First-principles data

| Formula | Symmetry | Theory | Volume [Å³/atom] | experimental value |
|---|---|---|---|---|
| trigonal AgScSe2 | P-3m1 | r²SCAN+rVV10 | 21 | - |
| CaMg6Ga2 | P4/mmm | r2SCAN | 23 | - |
| cubic Zr3GeO8 | P-43m | r2SCAN | 11 | Zr3GeO8 (I-42m): volume = 10.91 Å³/atom (diffraction) |
| trigonal K8Li8Pb7GeF48 | P312 | PBE0 | 16 | - |
| triclinic Rb24Pb7AsF48 | P1 | r2SCAN | 20 | - |
| monoclinic Cu2GaAlO4 | P2/m | r²SCAN+rVV10 | 10 | - |
| orthorhombic ErTa2N4 | Cmcm | r2SCAN | 12 | - |
| ZrPd6Au | P4/mmm | r2SCAN | 16 | - |
| cubic OsIn31P32 | P-43m | r²SCAN+rVV10 | 25 | - |
| orthorhombic Li2BeCl4 | Pnma | r2SCAN | 19 | - |
| zinc-blende SnC | - | r²SCAN+rVV10 | 16 | - |
| monoclinic CaAu2Al3 | C2/m | r2SCAN | 19 | - |